formula	symmetry	case	functional	average volume per atom [Å³ per atom]	measured
AgGeF₃	P2₁/c	-	r2SCAN	16.3	-
intermetallic Ti₂Zn₃Sn	I4/mmm	-	r2SCAN	16.1	-
scandium molybdenum oxide (ScMoO₂)	P-1	-	r2SCAN	12.2	-
lanthanum yttrium telluride (LaYTe₃)	C2/c	non-spin-polarized	r2SCAN+rVV10	38.0	-
potassium copper nickel fluoride (KCuNiF₆)	P4/nmm	-	r2SCAN+U	13.0	-
La₅P₃Te	Cm	-	HSE06	31.5	-
tetragonal SiS₂	I-42d	non-spin-polarized	r2SCAN	22.4	SiS2 (I-42d): volume 21.34 Å³/atom (diffraction)
yttrium manganese telluride (Y₂MnTe₄)	Fd-3m	-	r2SCAN+rVV10	34.0	-